Simulation summary

Formula  Symmetry  System  Method  Remark  Result  experiment
KClF6  R-3, #148  substitutional bromine impurity at the chlorine site (Br_Cl), 1 of 4 replaced  LAK  doubtful: it includes the strain energy of another functional's geometry  substitution energy -2.79 eV  -
9R copper(10-11)  -  10.8 Å thick film  HSEsol  -  calculated band gap 0.00 eV  bulk Cu (Fm-3m): band gap = 0 eV (a metal, no gap)
Sb6S4Te5  Cm  sheet, 1 layer  HSE06+D3(BJ)  doubtful  electron affinity 4.22 eV  -
KClF2  R-3m  -  LDA  -  calculated smallest direct gap 3.267 eV  -
Eu2ZnIn3  Cm, #8  -  r2SCAN  -  formation energy -0.57 eV/atom  -
AgPd5InSb  I4mm, #107  -  r2SCAN  doubtful: the cell and its end members may not have kept one structure  energy of mixing from Ag6InSb and Pd6InSb in the I4/mmm structure -51.93 meV/atom  -
CaCo4Sn6  -  (001) film, ≈9-Å-thick layer, indices in the ordered crystal's lattice basis  PBEsol  -  work function 4.61 eV  -
AlBN2  P3m1, #156  -  LAK  -  volume 8.3 Å³/atom  -
Y12Ni6Sn  Im-3, #204  substitutional silver impurity at the nickel site (Ag_Ni), 1 of 12 replaced  HSE06  doubtful: it includes the strain energy of another functional's geometry  substitution energy 0.55 eV  -
PtNi5GeSi5  Pm, #6  neutral nickel vacancy (V_Ni) (site 4 of 5), 24-atom host supercell, chemical potentials taken from the elemental phases  HSE06  doubtful: it includes the strain energy of another functional's geometry  formation energy 1.76 eV  -
ordered In0.2Al0.8P0.2As0.8  Cm, #8  -  optB86b-vdW  -  calculated smallest direct gap 1.515 eV  -
YIrZn  P31m  neutral Y interstitial, 27-atom cell, from the pure elements  HSE06  doubtful: it includes the strain energy of another functional's geometry  formation energy 2.54 eV  -
Ga2V2O7(010)  C2/m, #12  12.8 Å thick film  r2SCAN  -  electron affinity 4.92 eV  -
Ag7Au2  C2/m  -  EAM (force field)  -  elastic Debye temperature 207.1 K  -
K3HfNb2O9  P-3m1  neutral Nb interstitial, 30-atom cell, from the pure elements  PBEsol  -  formation energy -0.58 eV  -
Sr2TaNbO6  P4/mmm  neutral Nb-on-Sr antisite, 40-atom cell, from the pure elements  TM  doubtful: it includes the strain energy of another functional's geometry  formation energy 5.14 eV  -
MnFe3Co  -  (010) film, about 8 Å thick (on the ordered crystal's own axes), with Ni for the outermost Mn  HISS  -  density of states within about 0.2 eV of the Fermi level 0.245 states/eV per atom; spin polarisation near the Fermi level -8.27 %; largest spin moment on one atom 3.761 μB  -
Ba3MgAg2  P4/mmm, #123  substitutional gold impurity at the silver site (Au_Ag), 1 of 8 replaced  r²SCAN+SOC  -  substitution energy -1.05 eV  -
InSnBi  I4mm, #107  -  r2SCAN  -  density of states within about 0.2 eV of the Fermi level 0.511 states/eV per atom; mean Fermi velocity 10.64 10⁵ m/s  -
Au3Sn4(100)  C2/m, #12  11.3 Å thick film  vdW-DF3-opt2  -  calculated band gap 0.00 eV  -
RbK2TeH  P4/mmm, #123  substitutional arsenic impurity at the tellurium site (As_Te), 1 of 8 replaced  revPBE0  -  calculated gap between filled and empty levels 2.006 eV; net spin moment of the cell 1 μB; largest spin moment on one atom 0.328 μB  -
LaNi4Si  Cmmm  neutral La vacancy, 36-atom cell, from the pure elements  PBEsol  -  formation energy 4.26 eV  -
FeCo2Pt3Ni2  P4mm, #99  -  PBEsol  without LO-TO splitting  highest zone-center phonon frequency 263 cm-1  -
FePt2Cu  Pmmm, #47  -  PBEsol  -  lattice constant a 3.562 Å; lattice constant b 3.869 Å; lattice constant c 3.890 Å  -